We ran r²SCAN + SOC on titanium iron germanide (Ti2Fe3Ge) (#194) and found that its net spin magnetization is 0.60 T.
When LiVO(PO4)·2H2O (#64) is calculated with r²SCAN + SOC, the net spin magnetization is 0.09 T.
We ran r²SCAN + SOC on Fe5ZnAl6 (Cmmm) and found that its net spin magnetization is 0.24 T.
We ran r²SCAN + SOC on titanium manganese aluminum boride (Ti2Mn5AlB2) (#127) and found that its net spin magnetization is 0.88 T.
When intermetallic Fe3NiAl4 (#123) is calculated with r²SCAN + SOC, the net spin magnetization is 0.27 T.
When Mn2VGa (Fm-3m) is calculated with r²SCAN + SOC, the net spin magnetization is 0.93 T. Experiment gives it a saturation moment per atom of 0.47 μB (polycrystal, 5 K, magnetometry).
When cesium potassium nickel fluoride (Cs2KNiF6) (#139) is calculated with r²SCAN + SOC, the net spin magnetization is 0.07 T.
When CuGeNiS4 (#74) is calculated with r²SCAN + SOC, the net spin magnetization is 0.10 T.
When francium rubidium chromium fluoride (Fr2RbCrF6) (#225) is calculated with r²SCAN + SOC, the net spin magnetization is 0.18 T.
We ran r²SCAN + SOC on AsCuMnS4 (#74) and found that its net spin magnetization is 0.28 T.
When manganese selenide (Mn5Se8) (#216) is calculated with r²SCAN + SOC, the net spin magnetization is 0.76 T.
When Zr5CoZn4 (P4/mmm) is calculated with r²SCAN + SOC, the net spin magnetization is 0.09 T.